Compound  Symmetry  System  experimental value  Method  Remark  Result
trigonal As₂HgO₆  P3̄1m  -  -  r²SCANh  -  net magnetic moment 0.00 μB per atom
tetragonal BCNiY  P4/nmm  -  -  GGA-PBE  -  formation energy -0.53 eV per atom
hexagonal Cu₇Ir₃Sr₂  P6/mmm  -  -  r²SCAN  the magnetic order is undecided  net magnetic moment 0.00 μB per atom
orthorhombic HO₂Rh  Pmn2₁  -  -  r²SCAN  -  density 6.85 g/cm³; energy above competing phases -70 meV/atom
Ba2BiFeO6  R-3m  -  -  r²SCAN+U  -  density 7.07 g/cm³; energy above competing phases 48 meV/atom
Ra2LuTaO6  Fm-3m  -  -  r²SCAN  -  calculated band gap 4.03 eV
tetragonal CoF₃Ne  P4/mbm  -  -  r²SCAN+U  -  formation energy -1.68 eV per atom
tetragonal As₂CuMn₂Ni  P4̄m2  -  -  r²SCAN  -  formation energy -0.30 eV per atom
tetragonal Cs₂NbSe₄Tl  I4̄2m  -  -  r²SCAN+rVV10  -  calculated band gap 2.14 eV
orthorhombic Au₂BaSb₂Sr₂  Immm  -  -  GGA-PBE  -  density 7.01 g/cm³; energy above competing phases 22 meV/atom; cohesive energy 3.29 eV/atom; states at Fermi level 0.16 per eV per atom
AgRe2O6  P4/mmm  -  -  r²SCAN  -  volume 12.3 Å³ per atom
orthorhombic Co₂O₅Sr₂  Pmmm  -  Co2O5Sr2 (Ima2): volume 13.36 Å³/atom (diffraction)  r²SCAN+U  -  volume 12.7 Å³ per atom
orthorhombic As₃Ca₃In  Pnma  start: r²SCAN  -  G₀W₀@r²SCAN  -  least direct gap by G0W0 from r2SCAN 1.62 eV; excess of the least direct gap over the band gap by G0W0 from r2SCAN 0.00 eV
2H-TaTe2  P63/mmc  no spin  TaTe2 (C2/m): volume 26.32 Å³/atom (diffraction)  r²SCAN+rVV10  -  volume 27.1 Å³ per atom
D0a Cu₃Ti  -  -  -  r²SCAN  -  formation energy -0.10 eV per atom
triclinic C₂CuFeO₆  P1̄  -  -  r²SCAN  the magnetic order is undecided  net magnetic moment 0.00 μB per atom
rhombohedral AgFRb₂  R3̄m  -  -  r²SCAN  -  formation energy -1.26 eV per atom
cubic Cr₅S₈V  F4̄3m  -  -  r²SCAN  -  net magnetic moment 1.36 μB per atom
trigonal BiPd₄Te₇  P3m1  -  -  optB86b-vdW  -  formation energy -0.33 eV per atom
triclinic GaKS₆Sn₂  P1  -  -  r²SCAN+rVV10  -  volume 26.0 Å³ per atom
hexagonal AuCdGd  P6̄2m  -  -  r²SCAN  -  bulk modulus 85 GPa
2H-MoTe2  P63/mmc  -  volume 24.96 Å³/atom (diffraction)  r²SCAN+rVV10  -  volume 25.8 Å³ per atom
Li5ReN4  Pmmn  -  -  GGA-PBE  -  volume 10.9 Å³ per atom
cubic GeO₃Sr  -  -  -  r²SCAN  -  shear modulus 136 GPa; Young's modulus 331 GPa